Computed values

NaHg [R-3m]; DFT (PBEsol) (remark: doubtful: it relaxed to a cell whose proportions differ from the given one's by over 8%); density of states N(E) averaged over approximately E_F ± 0.2 eV: 0.403 states/eV per atom; Fermi-surface average of v_F: 10.11 10⁵ m/s; ΔE (vs. Cmcm phase): 94.12 meV per atom
hexagonal W2N3, +3.6% [0001] uniaxial strain; HSE06+D3(BJ); density of states N(E) averaged over approximately E_F ± 0.2 eV: 0.276 states/eV per atom; energy difference ΔE with respect to the unstrained lattice: 5.255 meV per atom; σ (uniaxial, tension positive): 3.619 GPa
α-MoB2, +1% [1-100] uniaxial strain; HSE06 hybrid DFT; density of states N(E) averaged over approximately E_F ± 0.2 eV: 0.396 states/eV per atom; Fermi-surface average of v_F: 7.816 10⁵ m/s; energy difference ΔE with respect to the unstrained lattice: 1.005 meV per atom; σ (uniaxial, tension positive): 3.922 GPa
Sc4RuCo [P4/mmm]; PBEsol+SOC; density of states N(E) averaged over approximately E_F ± 0.2 eV: 0.710 states/eV per atom; maximum local spin moment: 0.682 Bohr magnetons; largest absolute orbital contribution to an atom's magnetic moment: 0.034 Bohr magnetons
WCo2Ni [P4/mmm], +2.4% uniaxial strain along [001]; r2SCAN meta-GGA (remark: doubtful: the average over energy may be far from the value at the Fermi level itself, and can even change the other way); density of states N(E) averaged over approximately E_F ± 0.2 eV: 0.515 states/eV per atom
Mn3Si [Pm-3n]; r2SCAN meta-GGA (remark: doubtful: the run may have ended in a false, metastable or unconverged electronic or spin state); density of states N(E) averaged over approximately E_F ± 0.2 eV: 0.724 states/eV per atom; spin polarization P close to the Fermi level: 46.39 %; maximum local spin moment: 1.784 Bohr magnetons [observed: Mn3Si (Fm-3m): ordered moment = 0.19 μB (single crystal, for Mn, single-crystal neutron diffraction)]
HfTiSi4 [F222]; DFT (PBEsol); density of states N(E) averaged over approximately E_F ± 0.2 eV: 0.345 states/eV per atom
FeAgCu2 [I-4m2]; HSEsol; density of states N(E) averaged over approximately E_F ± 0.2 eV: 0.203 states/eV per atom; spin polarization P close to the Fermi level: 11.70 %; maximum local spin moment: 3.458 Bohr magnetons